crystal & symmetry & case & method & remark & result & experimental value \\
\hline
TiZnCu$_{2}$S$_{2}$Se$_{2}$ & No. 39 & - & PET-OMat-S (machine-learned potential) & - & average volume per atom 20.9 A^3/atom & - \\
Cs$_{3}$SbF$_{6}$ & No. 146 & - & DFT-HSE06 & - & calculated smallest direct gap 5.795 eV & - \\
PtNiGe$_{4}$ & No. 18 & - & DFT-PBEsol & - & θ$_{D}$ from the mean sound velocity 317.0 K & - \\
Pb7SnS6Se2 & P2/m & +1.5% biaxial strain in the (100) plane & PBE0 & doubtful: the k-points may have missed a band edge, or a crossing of bands & calculated band gap 1.17 eV & - \\
Pt2Ga2Sn & P-3m1 & - & SG4 & - & average volume per atom 17.9 A^3/atom & - \\
Pb$_{2}$Co$_{2}$Ti$_{3}$Zr & No. 6 & - & DFT-r2SCAN & - & power reflection coefficient at 589 nm 52.77 %; 589 nm refractive index 3.605; 193 nm refractive index 1.311; extinction coefficient κ (λ = 193 nm) 2.405 & - \\
Ga$_{4}$Nb$_{3}$ & No. 71 & - & DFT-PBEsol & - & average volume per atom 16.1 A^3/atom & - \\
YGaN2 & C2/m & - & rev-vdW-DF2 & - & calculated smallest direct gap 1.740 eV & - \\
chalcopyrite CuGaTe2 & I-42d & +1% uniaxial strain along [110] & DFT-HSE06 & - & length of lattice vector a 6.094 Å; unit-cell parameter c 11.97 Å; mass per unit volume 5.807 g cm⁻³; average nearest-neighbor distance 2.609 Å; shortest Te–X distance (X in the first shell) 2.597 Å; maximum first-shell Te–neighbour separation r$_{max}$ 2.648 Å & unstrained CuGaTe2 (chalcopyrite, I-42d): a = 6.013, c = 11.92 Å, density = 5.99 g/cm³ \\
In$_{2}$Sr$_{3}$O$_{4}$Te$_{2}$ & No. 166 & - & HISS+SOC & - & calculated band gap 0.00 eV & - \\
As$_{4}$Se$_{5}$ & No. 11 & - & optPBE-vdW & - & formation enthalpy -0.09 eV per atom & - \\
InAl$_{2}$Ni$_{5}$ & No. 65 & - & PET-OMat-S (machine-learned potential) & without LO-TO splitting & top zone-centre optical mode 310 cm-1 & - \\
V$_{5}$MnB$_{8}$ & No. 5 & -1% biaxial strain in the (100) plane & TASK & doubtful & largest on-site spin moment 2.710 μ_B & - \\
PtZnF$_{6}$ & No. 163 & - & DFT-r2SCAN & doubtful & hole conductivity effective mass (directional harmonic mean) 5.401 m0 & - \\
gamma-Li$_{3}$PO$_{4}$ & - & - & DFT (LDA) & doubtful: it includes the strain energy of another functional's geometry & formation enthalpy -2.72 eV per atom & Li3PO4 (Pmn21): formation enthalpy = -2096 kJ/mol, or -2.715 eV/atom (powder, 298.15 K, evaluated thermochemical data) \\
In$_{3}$CdZn$_{2}$Ba$_{6}$ & No. 71 & - & DFT-r2SCAN & doubtful: the k-mesh, or the interpolation on it, may be too coarse & length of lattice vector a 5.942 Å; unit cell dimension b 8.433 Å; unit-cell parameter c 17.82 Å & - \\
ZrHfSe$_{2}$Te$_{2}$ & No. 164 & +1% biaxial strain in the (0001) plane & N12 & - & DOS within ~0.4 eV of E$_{F}$ 0.245 states/eV per atom & - \\
AuNi$_{5}$ & No. 123 & - & DFT-PBEsol & - & formation enthalpy 0.09 eV per atom & - \\
CuHg$_{6}$ & No. 166 & - & r2SCAN+SOC & - & formation enthalpy 0.09 eV per atom & - \\
In$_{4}$Fe & No. 229 & - & DFT-PBEsol & - & average volume per atom 21.9 A^3/atom & - \\
CdMgSe$_{2}$ & No. 12 & on the lattice of MgPbSe2 & DFT-HSE06 & - & calculated smallest direct gap 1.213 eV & - \\
Ti$_{3}$Ge & No. 223 & - & DFT-r2SCAN & without LO-TO splitting & top zone-centre optical mode 351 cm-1 & - \\
Bi$_{4}$Cu$_{2}$Ag & No. 166 & at 6 GPa & DFT-HSE06 & - & calculated band gap 0.00 eV & - \\
BaPb4S5 & Immm & - & DFT-HSE06 & - & average volume per atom 27.8 A^3/atom & - \\